Crystal & Symmetry & Case & Functional & V/N [Å3/atom] & lab value \\
\hline
Pt$_5$O$_8$ & F$\bar{4}$3m, no. 216 & - & PBEsol & 13 & - \\
Se$_2$S & P1, no. 1 & -2.4% equibiaxial strain in (001) & HSE06+D3 & 32 & - \\
Sr2RhFeGe2 & P-4m2 & - & SevenNet-0 (machine-learned potential) & 23 & - \\
TiCoSi & P$\bar{6}$2m, no. 189 & -1.5% equibiaxial strain in (10$\bar{1}$0) & PBEsol & 12 & - \\
NaBiS$_2$ & R3m, no. 160 & R3m configuration, 55% heteroatomic pairs & HSE06 & 25 & - \\
ZrSn2S6 & P-31m & - & vdW-DF & 26 & - \\
ordered Hg₀.₅Zn₀.₅Se₀.₁₂₅S₀.₁₂₅Te₀.₇₅ & P1 & - & r2SCAN & 30 & - \\
LuPt$_7$ & Fm$\bar{3}$m, no. 225 & - & PBEsol & 16 & - \\
BaAl$_2$Mn$_2$O$_8$ & P$\bar{3}$, no. 147 & - & SevenNet-l3i5 (machine-learned potential) & 17 & - \\
Mn$_2$Co$_4$AlGe & P4/mmm, no. 123 & +3% strain applied along the [001] axis & PET-OMat-S (machine-learned potential) & 12 & - \\
Ni$_5$GeSi & P4/mmm, no. 123 & - & PET-OMat-S (machine-learned potential) & 12 & - \\
Hf$_3$Co$_4$Ga & P4/mmm, no. 123 & - & PBEsol & 14 & - \\
Li$_5$RuO$_4$ & C2/m, no. 12 & - & r2SCAN & 10 & - \\
Mg$_2$Cd$_3$ZnS$_6$ & P2/m, no. 10 & - & r2SCAN & 19 & - \\
Ag$_5$Se$_2$Cl & C2/m, no. 12 & +1.6% equibiaxial strain in (001) & r2SCAN & 22 & - \\
WCr$_2$PtP & P4/mmm, no. 123 & - & TM & 15 & - \\
TiInBr$_6$ & R$\bar{3}$, no. 148 & - & r2SCAN & 29 & - \\
LaMn$_2$SiN & Cmcm, no. 63 & -1.5% strain applied along the [100] axis & r2SCAN & 16 & - \\
Sn$_3$Ge$_7$Si$_2$ & Cm, no. 8 & - & GFN1-xTB (tight binding) & 26 & - \\
CSe$_2$ & P4$_2$/mnm, no. 136 & P = 4.5 GPa & LDA & 21 & - \\
hexagonal ZnTe & P6$_3$mc, no. 186 & -2.4% equibiaxial strain in (10$\bar{1}$0) & N12 & 27 & unstrained ZnTe (P63mc): volume 27.59 Å³/atom (diffraction) \\
Pd3Au3In2 & Pmmm & -1.5% uniaxial strain along [001] & MACE-MPA-0 (machine-learned potential) & 18 & - \\
Cu2MoCl6 & R3 & - & r2SCAN+D3(BJ) & 22 & - \\
V$_{11}$Mo & Immm, no. 71 & - & PET-MAD-S 1.6 (machine-learned potential) & 14 & - \\